1. Pb2BiNbO6 [R3]: rVV10 atomic volume 16.5 Å³/atom
2. NaAlHfO4 [I-4]: DFT-r2SCAN atomic volume 16.1 Å³/atom
3. La2AgSi [Pmmm]: DFT-HSE06 atomic volume 26.6 Å³/atom
4. SrZn2F6 [P-31m]: PET-MAD-S 1.6 (machine-learned potential) atomic volume 14.2 Å³/atom
5. PtSnO [P3m1]: rVV10 atomic volume 17.0 Å³/atom
6. Sn3S2Se4 [P3m1], -1% uniaxial strain along [0001]: SevenNet-l3i5+D3(BJ) (machine-learned potential) atomic volume 24.8 Å³/atom
7. alpha-Ti [P63/mmc], +1% uniaxial strain along [11-20]: r²SCAN+rVV10 atomic volume 17.2 Å³/atom [experiment: unstrained Ti (P63/mmc): volume 17.66 Å³/atom (diffraction)]
8. TiTa2Si2 [P4/mbm]: DFT (LDA) atomic volume 14.8 Å³/atom
9. Zn6SeTe5 [P3m1]: r²SCAN0 atomic volume 27.5 Å³/atom
10. In2Ga3P3Sb2 [R3m]: SOGGA atomic volume 25.2 Å³/atom
11. WRh [Pmma]: DFT-PBEsol atomic volume 14.4 Å³/atom
12. Li2Tl2STe3 [C2]: optB88-vdW atomic volume 32.0 Å³/atom
13. ScNaSSe [R3m]: r²SCAN-L atomic volume 23.7 Å³/atom
14. ordered AuTe0.5S1.5 [Cc]: DFT-PBEsol atomic volume 22.8 Å³/atom
15. Ba6GeO8 [Fm-3m]: DFT-r2SCAN atomic volume 20.2 Å³/atom
16. ordered Sn0.25Si0.75 [Imm2]: mBEEF atomic volume 23.2 Å³/atom